When BeCuGaS₃ (beryllium copper gallium sulfide) (space group Cc) is calculated with r²SCAN (remark: doubtful), the hole effective mass (harmonic mean over directions) is 0.812 m_0.
We ran r2SCAN+SOC on TiIr2Al (space group Fm-3m) and found that its density of states within about 0.2 eV of the Fermi energy is 1.051 states/eV per atom.
We ran r²SCAN on Zn₂CdSe₃ (zinc cadmium selenide) (space group Cmc2₁) and found that its lowest optical phonon frequency at Γ (imaginary shown as negative) is 44.99 cm-1.
When LuSF (space group R-3m) (+1.12% shear strain between [0001] and [11-20]) is calculated with r²SCAN, the hole effective mass (harmonic mean over directions) is 0.551 m_0, the total energy per atom referenced to zero strain is 0.220 meV per atom and the shear stress τ is 0.342 GPa.
We ran r2SCAN+rVV10 on Zr₂VCo₂Cu intermetallic (space group P1̄) and found that its volume is 14 Å3/atom.
When Ru₄Co₅Ni intermetallic (space group P6̄m2) is calculated with PBEsol, the density of states within about 0.2 eV of the Fermi energy is 1.108 states/eV per atom, the spin polarization near the Fermi level is -19.38 % and the highest spin magnetic moment among all atomic sites is 1.625 μB.
We ran PBEsol on BaBi₂ intermetallic (space group P2₁/m) and found that its ΔHf is -0.7 eV atom⁻¹.
Experimentally, C28H22O2S4 (P21/c) has a volume of 10.96 Å³/atom (173 K, diffraction). We ran r2SCAN+rVV10 on C₂₈H₂₂O₂S₄ (space group P2₁/c) and found that its volume is 10 Å3/atom.
Measurements on SiSe2 (Ibam) find a density of 3.65 g/cm³. When SiSe2 (space group P-3m1) is calculated with r2SCAN+D3(BJ), the density ρ is 4.791 g cm⁻³, the mean nearest-neighbor separation is 2.459 angstrom, the lattice constant a is 3.478 angstrom, the unit-cell parameter c is 6.156 angstrom and the avg. NN distance at the Se site (3 neighbors) is 2.459 angstrom.
We ran mBJ on AgGaO2 (space group Pna21) (+5.4% shear strain between [001] and [010]) and found that its threshold energy for strong absorption (10 per micrometer) is 4.524 eV, its power reflection coefficient at 589 nm is 9.210 %, its real part of the complex refractive index at 589 nm is 1.866, its 589 nm extinction coefficient is 0.083, its real part of the complex refractive index at 193 nm is 1.861 and its 193 nm extinction coefficient is 0.401.
When ScMn₂Ga₅ intermetallic (space group I4/mmm) (ferromagnetically ordered) is calculated with rev-vdW-DF2 (remark: doubtful: it includes the strain energy of another functional's geometry), the ΔHf is -0.3 eV atom⁻¹.
When C10H16N2O3Se4 (space group C2/c) (on the lattice of C10H16N2O3S4) is calculated with r2SCAN+D3(BJ), the lowest optical phonon frequency at Γ (imaginary shown as negative) is 17.53 cm-1.
We ran r²SCAN on FeNi₅ intermetallic (space group Cmmm) (+4.5% uniaxial deformation along [001]) and found that its magnetization M is 1.1 Bohr magnetons per atom.
When VFe intermetallic (space group Imma) is calculated with PET-OMat-S (machine-learned potential), the ΔHf is -0.1 eV atom⁻¹.
When SrPd₄O₈ (strontium palladium oxide) (space group R3̄m) is calculated with LDA (remark: doubtful: it includes the strain energy of another functional's geometry), the ΔHf is -1.1 eV atom⁻¹.
We ran PBEsol on Fe5Al3 (space group Cmmm) (+1.5% uniaxial strain along [001]) and found that its lattice constant a is 5.581 angstrom, its lattice constant b is 7.971 angstrom, its unit-cell parameter c is 4.036 angstrom, its density ρ is 6.663 g cm⁻³, its mean nearest-neighbor separation is 2.422 angstrom and its min. Fe–1NN distance is 2.415 angstrom.
When Mg₂Cu₃ZnS₆ (magnesium copper zinc sulfide) (space group P2/m) is calculated with r²SCAN, the volume is 16 Å3/atom.
When Ti2CoCu (space group P4/mmm) (on the lattice of Ti2CoAu) is calculated with r2SCAN+rVV10 (remark: doubtful), the density of states within about 0.2 eV of the Fermi energy is 0.825 states/eV per atom, the average vF is 2.857 10⁵ m/s, the spin polarization near the Fermi level is 11.23 % and the highest spin magnetic moment among all atomic sites is 1.537 μB.
We ran PBEsol on Hf2TiNb3C2 (space group P3m1) and found that its density of states within about 0.2 eV of the Fermi energy is 0.997 states/eV per atom.
When Sc₃CoSn₃Ge₂ (scandium cobalt tin germanide) (space group P6̄2m) is calculated with PBEsol, the ΔHf is -0.5 eV atom⁻¹.
We ran PET-OMat-S (machine-learned potential) on TaHg₃ intermetallic (space group P6̄m2) (keeping the TaAu₃ lattice) and found that its elastic stiffness coefficient c44 is 61.72 GPa, its ν_VRH is 0.393, its longitudinal wave velocity of the polycrystalline aggregate is 3.825 km s⁻¹, its transverse sound velocity vt of the polycrystalline aggregate is 1.609 km s⁻¹ and its ΘD (elastic) is 206.4 K.
When Ti4Ag3Au5 (space group I4mm) (I4mm order with 30% unlike pairs) is calculated with PBEsol, the density of states within about 0.4 eV of the Fermi energy is 0.431 states/eV per atom and the energy per atom referenced to the Imm2 atomic arrangement is 58.23 meV per atom.
We ran TPSS on K₂S₃Si (space group C2/m) (remark: doubtful) and found that its hole effective mass (harmonic mean over directions) is 2.403 m_0.
We ran r²SCAN on MgLa2ZrO6 (space group R-3) and found that its hole effective mass (harmonic mean over directions) is 1.151 m_0 and its median optical transition energy E_med is 8.835 eV.